Computed values

Crystal	Space group	System	measured	Theory	Remark	Magnetic moment [μB per atom]
Y2Mn2CSi2	C2/m	at 1.5 GPa	-	HISS	-	1.12
monoclinic CoNi3Mn2	P2/m	on the lattice of CoNi3Al2	-	DFT (r2SCAN)	-	1.92
orthorhombic Ca3VO4	Cmmm	-	-	DFT (r2SCAN)	not the ground state	0.38
rhombohedral AgCuF6	R-3	-	-	TASK	-	0.00
tetragonal CuAgCoBr4	I-4	-	-	PBEsol+U	-	0.43
L12 CrPd3	Pm-3m	-	-	DFT-PBEsol	-	0.00
cubic MnFe2Sn	Fm-3m	-	MnFe2Sn (P63/mmc): saturation moment per atom 1.468 μB (polycrystal, 10 K)	hybrid DFT (HSE06)	not the ground state	2.48
tetragonal La6MnZnN2	I4/mmm	-2.4% biaxial strain in the (110) plane	-	DFT (r2SCAN)	-	0.25